First-principles data

rhombohedral Mg₂AuCu₃ in No. 166 by EAM (force field) → volume 16.1 Å³/atom
In2GaNAs2 in P3m1 by PET-OMat-S (machine-learned potential) → volume 22.8 Å³/atom
monoclinic In₅AlP₄As₂ in No. 8, +2% biaxial strain in the (001) plane by PET-MAD-S 1.6 (machine-learned potential) → volume 26.4 Å³/atom
pyrochlore indium digermanate, at 1.5 GPa by DFT (PBEsol) → volume 10.5 Å³/atom; vs experimental value: In2Ge2O7 (C2/m) at ambient pressure: volume 12.54 Å³/atom (diffraction)
K2CaC2O6 in R-3m, -2% biaxial strain in the (10-10) plane by DFT-LDA → volume 12.6 Å³/atom; vs experimental value: unstrained K2CaC2O6 (R-3m): volume 13.80 Å³/atom (diffraction)
NiO2 in R-3m, started as C2/m by vdW-DF2 → volume 10.7 Å³/atom
tetragonal NaMnP in No. 129, -0.5% biaxial strain in the (100) plane by SevenNet-0 (machine-learned potential) → volume 16.9 Å³/atom
tetragonal tantalum monophosphide (TaP) in No. 109 by DFT-LDA → volume 15.3 Å³/atom
tetragonal Ti₃TaNb₄Ru₈ in No. 99, at 8 GPa by PET-OMat-S (machine-learned potential) → volume 15.0 Å³/atom
rhombohedral LiDySe₂ in No. 166 by MACE-MPA-0 (machine-learned potential) → volume 23.4 Å³/atom
rhombohedral CsTe₂O₆ in No. 166, +2% biaxial strain in the (11-20) plane by PET-MAD-S 1.6 (machine-learned potential) (remark: doubtful) → volume 16.3 Å³/atom; vs experimental value: unstrained CsTe2O6 (R-3m): volume 15.55 Å³/atom (298 K, diffraction)
rhombohedral CrPbSTe in No. 160 by DFT (PBE) (remark: not the ground state) → volume 24.6 Å³/atom
Ca2ZnGe3H2 in Pm, +0.8% biaxial strain in the (100) plane by DFT (PBE) → volume 18.1 Å³/atom
tetragonal TaSiAs in No. 129 by DFT-LDA → volume 15.5 Å³/atom; vs experimental value: volume 16.03 Å³/atom (diffraction)
TiRuO3 in R-3 by PBE+U → volume 10.7 Å³/atom
Sr2MnFeO6 in Fm-3m by optB88-vdW → volume 11.3 Å³/atom
hexagonal La2O3 in P-3m1 by DFT (PBE) → volume 16.6 Å³/atom; vs experimental value: La2O3 (Ia-3): volume 18.62 Å³/atom (diffraction)
monoclinic Zn₂As₃I in No. 15, +1.5% uniaxial strain along [010] by PBE+D3 → volume 23.9 Å³/atom
tetragonal SnC₃ in No. 115 by PET-OMAD-S+D3(BJ) (machine-learned potential) → volume 10.0 Å³/atom
cubic BST 50/50 (BaSrTi₂O₆) in No. 225, -2% uniaxial strain along [001] by rigid-ion Morse (force field) → volume 12.4 Å³/atom
rhombohedral Sb₂Se₂Te in No. 166 by PBE+D3(BJ) → volume 27.9 Å³/atom; vs experimental value: Sb2Se2Te (R3m): volume 28.79 Å³/atom (diffraction)
orthorhombic ZnSiN2 in Pna21, at 5 GPa by DFT (PBEsol) → volume 10.0 Å³/atom
tetragonal Al₂Cu in No. 123 by MACE-MPA-0 (machine-learned potential) → volume 16.6 Å³/atom; vs experimental value: Al2Cu (I4/mcm): volume 14.96 Å³/atom (diffraction)
InGaAs2 in R-3m, -0.8% biaxial strain in the (0001) plane by PET-OMat-S (machine-learned potential) → volume 21.5 Å³/atom